Simulation summary

Crystal, Symmetry, System, Functional, Remark, Result, experiment
Zn2SSe, P3m1, -, DFT-PBE, -, a-axis lattice constant 3.948 Å; cell parameter along the c axis 6.485 Å; density 4.587 g/cc; mean distance to the closest neighbouring atom 2.392 Å; shortest Zn–X distance (X any atom) 2.360 Å, -
Ga5AsSb4, R3m, -, DFT-PBEsol, -, a-axis lattice constant 4.264 Å; cell parameter along the c axis 52.16 Å; density 5.523 g/cc; mean distance to the closest neighbouring atom 2.585 Å; shortest bond length from As to its first coordination sphere 2.456 Å; longest center-to-vertex distance in the As coordination polyhedron 2.562 Å, -
AlCr2VO6, R3, -, DFT-PBE, not the ground state, a-axis lattice constant 4.984 Å; cell parameter along the c axis 13.56 Å; density 4.745 g/cc; mean distance to the closest neighbouring atom 1.941 Å; shortest bond length from Cr to its first coordination sphere 1.972 Å; longest center-to-vertex distance in the Cr coordination polyhedron 2.047 Å, -
PbSi5C5Sn, P3m1, at a pressure of 4 GPa, rev-vdW-DF2, -, a-axis lattice constant 3.099 Å; cell parameter along the c axis 18.89 Å; density 5.562 g/cc; mean distance to the closest neighbouring atom 1.992 Å; shortest bond length from Pb to its first coordination sphere 2.771 Å; longest center-to-vertex distance in the Pb coordination polyhedron 3.099 Å, -
AlSc3N4, Cmmm, +2% [001] uniaxial strain, DFT (LDA), -, a-axis lattice constant 6.117 Å; length of lattice vector b 8.677 Å; cell parameter along the c axis 3.137 Å; density 4.346 g/cc; mean distance to the closest neighbouring atom 2.152 Å; shortest bond length from Sc to its first coordination sphere 2.170 Å, -
ZnCd2MgS4, P3m1, +1.6% [11-20] uniaxial strain, DFT-PBEsol, -, a-axis lattice constant 3.999 Å; cell parameter along the c axis 26.16 Å; density 4.012 g/cc; mean distance to the closest neighbouring atom 2.428 Å; shortest bond length from Cd to its first coordination sphere 2.497 Å; longest center-to-vertex distance in the Cd coordination polyhedron 2.527 Å, -
Ti5C2N3, I4/mmm, ε_biax = +0.5% in the (110) plane, DFT-PBEsol, -, a-axis lattice constant 3.001 Å; cell parameter along the c axis 21.30 Å; density 5.287 g/cc; mean distance to the closest neighbouring atom 2.114 Å; shortest bond length from C to its first coordination sphere 2.114 Å; longest center-to-vertex distance in the C coordination polyhedron 2.138 Å, -
SnGeO2, P4/nmm, ε_biax = +3% in the (001) plane, r²SCAN+rVV10, -, a-axis lattice constant 3.792 Å; cell parameter along the c axis 8.927 Å; density 5.778 g/cc; mean distance to the closest neighbouring atom 2.169 Å; shortest bond length from Sn to its first coordination sphere 2.222 Å; longest center-to-vertex distance in the Sn coordination polyhedron 2.222 Å, -
AlCo8NbTa2, P3m1, -, DFT-PBE, -, a-axis lattice constant 4.736 Å; cell parameter along the c axis 7.693 Å, -
α-berlinite (AlPO4), -, -, DFT-PBE, -, a-axis lattice constant 5.058 Å; cell parameter along the c axis 11.18 Å; density 2.453 g/cc; mean distance to the closest neighbouring atom 1.585 Å; shortest bond length from O to its first coordination sphere 1.549 Å; longest center-to-vertex distance in the O coordination polyhedron 1.551 Å, "a = 4.942 Å (berlinite, 298 K, X-ray diffraction), density 2.618 g/cm³ (berlinite, hexagonal, X-ray)"
Ni6Co6LaB6, R-3m, -, DFT-PBE, -, a-axis lattice constant 9.487 Å; cell parameter along the c axis 7.407 Å, -
Ta2O5, Pmmn, -, DFT-PBE, -, a-axis lattice constant 3.864 Å; length of lattice vector b 13.11 Å; cell parameter along the c axis 3.909 Å; density 7.414 g/cc; mean distance to the closest neighbouring atom 1.912 Å; shortest bond length from Ta to its first coordination sphere 1.866 Å, Ta2O5 (phase not stated): density 8.2 g/cm³ (given as specific gravity)
MoCrN2, P-3m1, ε_biax = +1% in the (0001) plane, DFT-PBEsol, -, a-axis lattice constant 2.794 Å; cell parameter along the c axis 5.325 Å; density 8.119 g/cc; mean distance to the closest neighbouring atom 2.061 Å; shortest bond length from Mo to its first coordination sphere 2.155 Å; longest center-to-vertex distance in the Mo coordination polyhedron 2.155 Å, -
Fe4Y3GdO12, Pm, -, PBE+U, -, a-axis lattice constant 5.341 Å; length of lattice vector b 7.715 Å; cell parameter along the c axis 5.639 Å; cell angle beta (conventional cell) 90.00 deg, -
α-Bi2SeO5, -, -, PBE+D3(BJ), -, a-axis lattice constant 11.39 Å; length of lattice vector b 16.42 Å; cell parameter along the c axis 5.524 Å; density 7.420 g/cc; mean distance to the closest neighbouring atom 1.954 Å; shortest bond length from Se to its first coordination sphere 1.711 Å, "a = 11.425, b = 16.244, c = 5.487 Å (293 K, diffraction, on the paper's own axes)"
VAlC2, P3m1, -, DFT-PBEsol, -, a-axis lattice constant 3.397 Å; cell parameter along the c axis 8.366 Å; density 4.049 g/cc; mean distance to the closest neighbouring atom 1.973 Å; shortest bond length from V to its first coordination sphere 1.966 Å; longest center-to-vertex distance in the V coordination polyhedron 2.037 Å, -
NbTaLi2O6, R-3, -, DFT (LDA), -, a-axis lattice constant 5.101 Å; cell parameter along the c axis 13.64 Å; density 6.218 g/cc; mean distance to the closest neighbouring atom 1.952 Å; shortest bond length from Nb to its first coordination sphere 1.968 Å; longest center-to-vertex distance in the Nb coordination polyhedron 1.968 Å, -
MgGe2ZrO5, P3m1, -, r²SCAN+rVV10, -, a-axis lattice constant 3.206 Å; density 4.164 g/cc; mean distance to the closest neighbouring atom 2.018 Å; shortest bond length from Ge to its first coordination sphere 2.045 Å; longest center-to-vertex distance in the Ge coordination polyhedron 2.047 Å, -
Nb2ZrHf2N5, R-3m, ε_biax = +2% in the (0001) plane, DFT-PBE, -, a-axis lattice constant 3.238 Å; cell parameter along the c axis 38.32 Å; density 10.08 g/cc; mean distance to the closest neighbouring atom 2.251 Å; shortest bond length from N to its first coordination sphere 2.224 Å; longest center-to-vertex distance in the N coordination polyhedron 2.326 Å, -
Zr5CN4, R-3m, ε_biax = +0.8% in the (10-10) plane, DFT-PBEsol, -, a-axis lattice constant 3.231 Å; cell parameter along the c axis 39.88 Å; density 7.191 g/cc; mean distance to the closest neighbouring atom 2.280 Å; shortest bond length from C to its first coordination sphere 2.289 Å; longest center-to-vertex distance in the C coordination polyhedron 2.299 Å, -
PbSb2O6, P-31m, -, DFT-PBEsol, -, a-axis lattice constant 5.334 Å; cell parameter along the c axis 5.366 Å; density 6.866 g/cc; mean distance to the closest neighbouring atom 2.070 Å, "a = 5.301, c = 5.379 Å (diffraction)"
Hf4CN3, R-3m, -, DFT-PBEsol, -, a-axis lattice constant 3.200 Å; cell parameter along the c axis 31.29 Å; density 13.79 g/cc; mean distance to the closest neighbouring atom 2.250 Å; shortest bond length from N to its first coordination sphere 2.248 Å; longest center-to-vertex distance in the N coordination polyhedron 2.294 Å, -
AlIn3AsSb3, Pmm2, -, DFT-PBE, -, a-axis lattice constant 4.537 Å; length of lattice vector b 4.538 Å; cell parameter along the c axis 12.86 Å; density 5.091 g/cc; mean distance to the closest neighbouring atom 2.748 Å, -
Li2Pt5Zn5, Cmm2, -0.5% biaxial strain in the (001) plane, DFT-PBEsol, -, a-axis lattice constant 5.312 Å; length of lattice vector b 8.456 Å; cell parameter along the c axis 8.721 Å; density 11.16 g/cc; mean distance to the closest neighbouring atom 2.547 Å; shortest bond length from Pt to its first coordination sphere 2.501 Å, -